First-principles data

Experiment gives AuGa (B31, Pnma) a band gap of 0 eV (a metal, no gap). Calculations on AuGa (I4₁/amd, no. 141) with HSE06 yield a calculated bandgap of 0.00 eV.
Calculations on GaPt₂Zn₂ (P3̄m1, no. 164) with HSE06 yield a calculated bandgap of 0.00 eV.
Calculations on Al₂As₃In₃Sb₂ (R3m, no. 160) (uniaxial strain ∥ [11̄00]: +2%, transverse dimensions constant) with r²SCAN0+SOC yield a calculated bandgap of 0.80 eV.
Calculations on BaCo₂N₂Pd₂Sr₃ (Fmmm, no. 69) with LDA yield a calculated bandgap of 0.00 eV.
With DD-RSH-CAM, we obtain for AlGa₃O₈Zn₂ (R3̄m, no. 166) (under biaxial strain of -1.5% in the (0001) plane) a calculated bandgap of 6.63 eV.
With HSE06, we obtain for Ba₂O₅RbTa (Immm, no. 71) (with the lattice vectors of RbSr₂TaO₅) a calculated bandgap of 4.97 eV.
With GW (G0W0 from PBEsol), we obtain for BiCdCl₆Tl (P312, no. 149) a calculated bandgap of 5.17 eV.
With SOGGA11-X, we obtain for BaHfSe3 (R-3c) (on the lattice of BaHfS3) a calculated bandgap of 2.74 eV.
With r2SCAN, we obtain for Mg5S2SeTe2 (R3m) a calculated bandgap of 2.14 eV.
With HSE06, we obtain for AlGa₃N₂P₂ (P3m1, no. 156) (with the lattice vectors of AlGa₃N₂As₂) a calculated bandgap of 0.00 eV.
With mTASK, we obtain for Ag₂BeBrI₃ (Cm, no. 8) a calculated bandgap of 4.26 eV.
Calculations on Mo₂Si (I4/mcm, no. 140) (shear strain of +1.8% between the [100] and [001] directions) with PBEsol yield a calculated bandgap of 0.00 eV.
Calculations on As₂CdGeIn₂Sb₂ (Fmm2, no. 42) with LDA yield a calculated bandgap of 0.00 eV.
Calculations on T′-lanthanum cuprate (I4/mmm, no. 139) (under biaxial strain of +1% in the (001) plane) with HSE06 yield a calculated bandgap of 0.00 eV.
With HSE06, we obtain for AsBi₄Ga₄In (R3m, no. 160) a calculated bandgap of 0.00 eV.
As measured, SnTiO3 (R-3) has a band gap of 1.82 eV (powder, diffuse reflectance). With DSH, we obtain for SnTiO3 (P21/m) a calculated bandgap of 3.69 eV.